First-principles data

stibnite Sb2S3 in Pnma by vdW-DF3-opt2 => calculated direct gap E$_{g}$^dir 1.24 eV; vs lab value: smallest direct gap 1.72 eV (single crystal, direct, optical absorption)
modified-fluorite RuO$_{2}$ by rVV10 => enthalpy of formation -1.2 eV/atom; vs lab value: RuO2 (tetragonal, P42/mnm): formation enthalpy -305 kJ/mol, or -1.054 eV/atom (298 K)
Sr$_{2}$SnS$_{3}$F$_{2}$ in Pnma, #62 by BLYP => volume per atom 23 Å3/atom; vs lab value: volume 20.79 Å³/atom (diffraction)
xenotime TbPO$_{4}$ by revTPSS => bulk modulus B$_{0}$ 142 GPa
K2O2 in Cmce by AM05 => calculated E$_{g}$ 2.5 eV
cubic Laves phase ScCo$_{2}$ by PBE+D3 => magnetic moment per atom 0.5 Bohr magnetons per atom
anti-CdCl2-type Y$_{2}$C by HSE06+D3 => magnetic moment per atom 0.1 Bohr magnetons per atom
scheelite LiGdF$_{4}$ by r2SCAN+D4 => calculated E$_{g}$ 6.6 eV
tetragonal NdVO$_{4}$ by r2SCAN+D3 (remark: the highest of several in any direction) => ν$_{LO}$(Γ) 960 cm-1
K2AgIn3Se6 in C2/c by AM05 => enthalpy of formation -0.7 eV/atom
YCd$_{4}$O(BO$_{3}$)$_{3}$ in Cm, #8 by LAK => volume per atom 12 Å3/atom; vs lab value: volume 11.94 Å³/atom (293 K, diffraction)
C15 ScAl2 in Fd-3m by vdW-DF3-opt2 => lattice parameter a 7.543 angstrom; vs lab value: a = 7.579 Å (MgCu2 type)